Simulation summary

VMgO₃ (Cmcm, no. 63), ε_biax = -3% in the (010) plane, all other strains zero; DFT (PBEsol) (remark: doubtful); m_e* 2.20 m0
Cd₂Zn₂S₃Se (Pmm2, no. 25); HSE06+BSE; median photon energy of the optical transitions 5.316 eV
Ti₄Sn₃SrO₁₂ (Amm2, no. 38); DFT (PBEsol) (remark: doubtful); m_e* 1.13 m0
ReUB₃ (P6₃/mmc, no. 194), +0.8% uniaxial strain parallel to [112̄0]; hybrid DFT (HSE06); atomic volume 11.2 Å³/atom; vs experimental value: unstrained ReUB3 (P63/mmc): volume 11.40 Å³/atom (diffraction)
Au₈TaHf₃ (Immm, no. 71); r²SCAN+SOC (remark: doubtful: it includes the strain energy of another functional's geometry); E_form -0.42 eV atom⁻¹
Bi₂Ti₆P (P6̄2m, no. 189); PBEsol+DMFT; long-time d-shell moment in the paramagnet (maximum over sites) 0.235 Bohr magnetons; max. instantaneous d moment 1.687 Bohr magnetons; quasiparticle mass renormalization 1.252
Cd₂Sn₂SeTe₃ (Cmmm, no. 65); DFT (PBEsol); E_form -0.32 eV atom⁻¹
strontium hexafluorogermanate (R3̄m, no. 166); hybrid DFT (HSE06); computed band gap E_g 8.28 eV